DFT results

Formula & Symmetry & Case & Theory & Remark & Result & expt. \\
\hline
hexagonal MgSiB$_{4}$ & P6/mmm, No. 191 & in the MgAlB$_{4}$ lattice & mBEEF & - & density of states within about 0.2 eV of the Fermi energy 0.150 states/eV per atom & - \\
MnCoPtAl & F-43m & +1% biaxial strain in the (110) plane, other dimensions held & TPSS & - & density of states within about 0.2 eV of the Fermi energy 0.217 states/eV per atom; mean Fermi speed 7.508 10⁵ m/s; spin polarization P close to the Fermi level 87.76 %; largest local magnetic moment (spin contribution) 3.486 μ_B & - \\
monoclinic In$_{2}$AlP$_{3}$ & C2/m, No. 12 & under biaxial strain of +2.25% in the (001) plane & HSE & - & density of states within about 0.2 eV of the Fermi energy 0.250 states/eV per atom & - \\
Cr4Zn2CAs & P-3m1 & - & LDA & - & density of states within about 0.2 eV of the Fermi energy 0.991 states/eV per atom; spin polarization P close to the Fermi level 4.05 %; largest local magnetic moment (spin contribution) 0.386 μ_B & - \\
MnAu3 & I4/mmm & - & r²SCAN & not the ground state & density of states within about 0.2 eV of the Fermi energy 0.353 states/eV per atom; spin polarization P close to the Fermi level -17.27 %; polycrystalline shear modulus in the Voigt-Reuss-Hill approximation 28.50 GPa; Hill-averaged Young's modulus 80.02 GPa; stiffness matrix element C11 165.3 GPa; stiffness matrix element C12 119.8 GPa & - \\
tetragonal Pd$_{4}$Co$_{5}$ & I4/mmm, No. 139 & spin-polarized, FM & r2SCAN+SOC & - & density of states within about 0.2 eV of the Fermi energy 0.773 states/eV per atom; largest local magnetic moment (spin contribution) 2.064 μ_B; maximum absolute local orbital moment 0.079 μ_B & - \\
hexagonal Ca$_{3}$Au$_{2}$AgTl$_{3}$ & P-62m, No. 189 & - & r²SCAN & doubtful & density of states within about 0.2 eV of the Fermi energy 0.517 states/eV per atom & - \\
orthorhombic TiPt$_{3}$ & Pmmn, No. 59 & - & HSE & - & density of states within about 0.2 eV of the Fermi energy 0.241 states/eV per atom & - \\
monoclinic In$_{4}$AlN$_{3}$As$_{2}$ & Cm, No. 8 & uniaxial strain ∥ [010]: +2%, transverse dimensions constant & GGA-PBEsol & - & density of states within about 0.2 eV of the Fermi energy 0.079 states/eV per atom; strain-induced change in total energy 3.414 meV per atom; uniaxial stress (tension positive) 2.976 GPa & - \\
MgTi3Cu4 & R-3m & - & PBEsol+SOC & - & density of states within about 0.2 eV of the Fermi energy 0.894 states/eV per atom; largest local magnetic moment (spin contribution) 0.647 μ_B; maximum absolute local orbital moment 0.005 μ_B & - \\
tetragonal MoCo$_{4}$Al$_{5}$ & P4/mmm, No. 123 & under biaxial strain of -2.4% in the (001) plane & r2SCAN+SOC & - & density of states within about 0.2 eV of the Fermi energy 0.454 states/eV per atom; mean in-plane stress (negative in compression) -4.440 GPa & - \\
trigonal Ru$_{2}$AgCu$_{5}$ & P3m1, No. 156 & uniaxial strain ∥ [0001]: +3%, transverse dimensions constant & r²SCAN & - & density of states within about 0.2 eV of the Fermi energy 0.746 states/eV per atom; strain-induced change in total energy 8.882 meV per atom; uniaxial stress (tension positive) 7.296 GPa & - \\
Ni3Fe & I4/mmm & - & GGA-PBEsol & doubtful: the average over energy may be far from the value at the Fermi level itself, and can even change the other way & density of states within about 0.2 eV of the Fermi energy 0.993 states/eV per atom & - \\
orthorhombic Ca$_{2}$ZnCuO$_{4}$ & Cmmm, No. 65 & - & r²SCAN & - & density of states within about 0.2 eV of the Fermi energy 0.078 states/eV per atom & - \\
monoclinic NbSn$_{2}$S$_{6}$ & C2/m, No. 12 & in the VSn$_{2}$S$_{6}$ lattice & rVV10 & - & density of states within about 0.2 eV of the Fermi energy 0.271 states/eV per atom; polycrystalline shear modulus in the Voigt-Reuss-Hill approximation 24.97 GPa; Hill-averaged Young's modulus 63.78 GPa; polycrystalline Poisson's ratio ν (Hill average) 0.277 & - \\
β-tungsten monoboride & - & +2.4% biaxial (001) strain at constant perpendicular cell length & HSE03 & - & density of states within about 0.2 eV of the Fermi energy 0.372 states/eV per atom; mean Fermi speed 7.144 10⁵ m/s; strain-induced change in total energy 30.13 meV per atom; mean in-plane stress (negative in compression) 18.37 GPa & - \\
TaGe & F-43m & - & LDA (VWN) & - & density of states within about 0.2 eV of the Fermi energy 0.870 states/eV per atom; mean Fermi speed 3.684 10⁵ m/s & - \\
monoclinic FePtNi$_{4}$ & C2/m, No. 12 & strained +1.8% in shear between [001] and [010] & r²SCAN & - & density of states within about 0.2 eV of the Fermi energy 0.639 states/eV per atom; spin polarization P close to the Fermi level -55.66 %; largest local magnetic moment (spin contribution) 3.147 μ_B & - \\
trigonal Ba$_{2}$Li$_{6}$In & P-3m1, No. 164 & uniaxial strain ∥ [0001]: +3%, transverse dimensions constant & r²SCAN & doubtful: the k-mesh, or the interpolation on it, may be too coarse & density of states within about 0.2 eV of the Fermi energy 0.506 states/eV per atom & - \\
rhombohedral CaRuPb$_{2}$O$_{6}$ & R-3, No. 148 & +4.5% [1-100] uniaxial strain & mBEEF & - & density of states within about 0.2 eV of the Fermi energy 0.214 states/eV per atom; spin polarization P close to the Fermi level 96.80 %; largest local magnetic moment (spin contribution) 1.537 μ_B & - \\
monoclinic PdPt$_{2}$SbTe & P2$_{1}$/m, No. 11 & - & LDA & doubtful: the cells may differ in a second way, such as a distortion that only some of them made, so their differences needn't come from the stated change & density of states within about 0.2 eV of the Fermi energy 0.490 states/eV per atom & - \\
orthorhombic NbW$_{2}$CN$_{2}$ & Amm2, No. 38 & - & SCAN & - & density of states within about 0.2 eV of the Fermi energy 0.307 states/eV per atom & - \\
UGe2 & Cmmm & +4.5% biaxial strain in the (100) plane, other dimensions held & LDA & - & density of states within about 0.2 eV of the Fermi energy 1.986 states/eV per atom; spin polarization P close to the Fermi level 63.84 %; largest local magnetic moment (spin contribution) 1.478 μ_B; strain-induced change in total energy 48.76 meV per atom; mean in-plane stress (negative in compression) 8.194 GPa & unstrained UGe2 (orthorhombic, Cmmm): ordered moment = 1.4 μB (for U, quoted from earlier experiment) \\
Pd2CoSn4 & C2/m & - & LDA & - & density of states within about 0.2 eV of the Fermi energy 0.489 states/eV per atom & - \\